{"formula": "Pb3SnTe4 (lead tin telluride)", "sg": "P4/mmm", "case": "+1.2% biaxial strain in the (001) plane", "xc": "GGA-PBE", "a-axis length [Å]": 4.669, "lattice constant c [Å]": 13.08, "mass density [g/cc]": 7.283, "⟨dNN⟩ [Å]": 3.255, "shortest center-to-vertex distance in the Sn coordination polyhedron [Å]": 3.227, "largest Sn–ligand distance in the first coordination shell [Å]": 3.302}
{"formula": "Ca2FeO3Cl", "case": "2D slab, +2% biaxial strain in its plane", "xc": "GGA-PBEsol", "E_vac − EF [eV]": 4.8}
{"formula": "BaIr2P2 (barium iridium phosphide)", "sg": "I4/mmm", "expt.": "volume 19.58 Å³/atom (diffraction)", "xc": "PET-OMAD-S (machine-learned potential)", "mean atomic volume [Å3/atom]": 19}
{"formula": "Ti4W3IrSi8 (titanium tungsten iridium silicide)", "sg": "Pm", "case": "+3% uniaxial strain along [010]", "xc": "GGA-PBEsol", "a-axis length [Å]": 5.853, "b-axis length [Å]": 4.085, "lattice constant c [Å]": 9.548, "mass density [g/cc]": 8.438, "⟨dNN⟩ [Å]": 2.483, "shortest center-to-vertex distance in the Ir coordination polyhedron [Å]": 2.501}
{"formula": "PbSnSTe", "sg": "Pmm2", "case": "-1% biaxial strain in the (001) plane", "xc": "SevenNet-l3i5 (machine-learned potential)", "strain energy [meV/atom]": 1.119, "mean in-plane stress (negative in compression) [GPa]": -0.571}
{"formula": "CdZn5Te6", "sg": "Amm2", "xc": "SevenNet-0+D3(BJ) (machine-learned potential)", "remark": "doubtful: it relaxed to a cell whose proportions differ from the given one's by over 8%; without LO-TO splitting", "highest optical phonon frequency at Γ [cm⁻¹]": 223}
{"formula": "intermetallic NbMn", "sg": "Cmmm", "xc": "r²SCAN", "net magnetization [Bohr magnetons per atom]": 1.0}
{"formula": "TiWCN", "sg": "R3m", "xc": "PET-OMat-S (machine-learned potential)", "bulk modulus K [GPa]": 292}
{"formula": "InAlO3 (indium aluminum oxide)", "sg": "R-3c", "xc": "r²SCAN", "mean atomic volume [Å3/atom]": 10}
{"formula": "Zn2SSe", "sg": "P3m1", "case": "-0.5% biaxial strain in the (0001) plane", "xc": "GGA-PBE", "strain perpendicular to the (0001) plane [%]": 0.283}
{"formula": "zinc blende CdTe", "sg": "F-43m", "expt.": "volume 34.01 Å³/atom (diffraction)", "xc": "Stillinger-Weber (force field)", "mean atomic volume [Å3/atom]": 34}
{"formula": "HfSe2", "case": "sheet", "xc": "GGA-PBE", "conduction band minimum below the vacuum level [eV]": 5.1}